Calculated properties

We ran HSE06 on AgCsF$_{6}$FrGa (F$\bar{4}$3m, #216) and found that its calculated band gap is 4.84 eV.

We ran RS-DDH on CdHgS$_{2}$ (I$\bar{4}$2d, #122) (+1% biaxial strain in the (100) plane) and found that its calculated min. direct gap is 1.095 eV.

When RuAl3 (P4/nmm) is calculated with PBEsol+DMFT, the largest local d moment surviving at long times in the paramagnet is 0.204 μB, the max. instantaneous d moment is 1.399 μB and the mass enhancement m*/m is 1.248.

When CsY2TlSe4 (P-6m2) (+1% uniaxial strain along [0001]) is calculated with PBEsol, the strain energy per atom is 0.579 meV/atom and the σ$_{uniaxial}$ (tensile > 0) is 0.634 GPa.

When Cu$_{3}$RuSc$_{4}$ (Im$\bar{3}$m, #229) is calculated with PBEsol, the bulk elastic modulus is 112 GPa.

We ran BLYP on CaCuLa$_{2}$ (R$\bar{3}$m, #166) (remark: doubtful: it includes the strain energy of another functional's geometry) and found that its E$_{form}$ is 0.03 eV per atom.

We ran RPA@r2SCAN on VNb2N3 (Cm) and found that its E$_{form}$ is -1.17 eV per atom.

We ran r2SCAN on Cd3ZnSe2Te2 (P3m1) and found that its volume is 30.3 Å^3/atom.

We ran r2SCAN+SOC on Cd$_{2}$Rb$_{2}$SnTe$_{4}$ (C2/m, #12) and found that its E$_{form}$ is -0.76 eV per atom.

We ran GFN1-xTB (tight binding) on WMo3SSe7 (P3m1) (at 3 GPa) and found that its calculated band gap is 0.72 eV.

We ran LDA on Cu$_{3}$Sn (P6$_{3}$/mmc, #194) (-1.5% biaxial strain in the (11-20) plane) and found that its calculated band gap is 0.00 eV. In the lab, unstrained Cu3Sn (phase not stated) shows a band gap of 0 eV (a metal, no gap).

We ran vdW-DF3-opt1 on hafnium disulfide (HfS$_{2}$) (R$\bar{3}$m, #166) (remark: without LO-TO splitting) and found that its highest optical phonon frequency at Γ is 329 cm-1. Experimentally, HfS2 (1T, P-3m1) has a highest zone-centre phonon of 340.2 cm⁻¹ (300 K, Raman scattering).

When Mg4S3Te (Cm) is calculated with HSE06, the calculated min. direct gap is 2.830 eV.

When CaRh3SiGe (P-6m2) is calculated with AM05 (remark: doubtful), the density of states N(E) averaged over approximately E$_{F}$ ± 0.2 eV is 0.306 states/eV per atom.

We ran PBEsol on InN$_{6}$Y$_{5}$ (P2/m, #10) and found that its wavenumber of the lowest-lying optical phonon at the Brillouin zone centre (negative if imaginary) is 89.73 cm-1.

When barium metatantalate (BaTa$_{2}$O$_{6}$) (P$\bar{3}$1m, #162) is calculated with HSE06, the calculated min. direct gap is 5.525 eV. Experimentally, BaTa2O6 (tetragonal, P4/mbm) has a band gap of 3.8 eV.

When Ge$_{2}$NbSc$_{2}$Ti (P$\bar{4}$m2, #115) is calculated with r2SCAN, the wavenumber of the lowest-lying optical phonon at the Brillouin zone centre (negative if imaginary) is 126.3 cm-1.

We ran HSE06 on chalcopyrite silver gallium sulfide (+3% biaxial strain in the (110) plane, other dimensions held) and found that its calculated band gap is 2.07 eV. Measurements on unstrained AgGaS2 (I-42d) find a band gap of 2.64 eV (optical absorption edge).

When GaAl3As4 (P-4m2) is calculated with sX-LDA, the calculated band gap is 1.80 eV. When Ga0.25Al0.75As (alloy, F-43m) is measured, the band gap is 2.0 eV (300 K, indirect, Schottky barrier photoresponse).

We ran MACE-MPA-0 (machine-learned potential) on NaOSbSr$_{2}$ (P4/mmm, #123) and found that its E$_{form}$ is -1.63 eV per atom.

When BaO$_{6}$PbW (P312, #149) (at 2 GPa) is calculated with r2SCAN (remark: without LO-TO splitting), the highest optical phonon frequency at Γ is 774 cm-1.

We ran r2SCAN on γ′-trinickel aluminide and found that its wavenumber of the lowest-lying optical phonon at the Brillouin zone centre (negative if imaginary) is 217.9 cm-1.

When MgRh$_{6}$Si$_{4}$ (P$\bar{6}$m2, #187) is calculated with PBEsol, the E$_{form}$ is -0.86 eV per atom.

We ran HSE06 on AlCdN$_{3}$Si (P2$_{1}$, #4) (+3% biaxial strain in the (100) plane, other dimensions held) (remark: without LO-TO splitting) and found that its highest optical phonon frequency at Γ is 857 cm-1.